We ran DFT (r2SCAN) on monoclinic Zr32SiTe31 (No. 8) and found that its net moment is 0.0 μB per atom.
We ran r2SCAN+rVV10 on tetragonal ordered Mg0.6Hg0.4Se (No. 119) and found that its density is 5.31 g/cm³, its energy above competing phases is 32 meV/atom and its cohesive energy is 3.00 eV/atom.
We ran hybrid DFT (HSE06) on tetragonal ZnNaP (No. 129) and found that its calculated least direct gap is 1.77 eV.
We ran r2SCAN+rVV10 on orthorhombic In4Te3 (No. 58) and found that its energy of formation is -0.4 eV per atom. Measurements on it find a formation enthalpy of -235.5 kJ/mol (powder, 298.15 K, bomb calorimetry of the reaction with Te to InTe).